Within DFT (PBEsol), Mo2GeSi3 (Amm2) is found to have a density of states within about 0.2 eV of the Fermi level of 0.098 states/eV per atom.
Mo1 Rh1 (R-3m, no. 166) was studied in DFT (PBE), where its volume equals 14.9 Å³/atom.
Within DFT (PBEsol), Au1 In1 S3 (Cc, no. 9) is found to have a volume of 23.1 Å³/atom.
Within DFT (PBE), Cr3 Fe1 O6 (R3, no. 146) (under biaxial strain of -3% in the (0001) plane) is found to have a net moment of 0.20 μB/atom.
In experiments on Y2MnNiO6 (P21/c), the ordered moment is 3.12 μB (for Mn, 10 K, neutron powder diffraction). Y2MnNiO6 (P21/c) was studied in PBE+U, where its largest spin moment on one atom equals 3.170 μB.
ordered Hf0.25Zr0.25Ti0.5Si (Pmmm, no. 47) (at 5 GPa) was studied in rSCAN, where its density of states within about 0.2 eV of the Fermi level equals 0.498 states/eV per atom.
Within PET-OMat-S+D3(BJ) (machine-learned potential), ordered Hf0.5Zr0.5O2 (P-4m2, no. 115) (under biaxial strain of +1.5% in the (001) plane) is found to have an energy relative to the unstrained cell of 8.732 meV/atom and a mean in-plane stress, positive in tension of 8.162 GPa.
2H-AuAlO2 (P63/mmc, no. 194) was studied in AM05, where its calculated smallest direct gap equals 1.881 eV.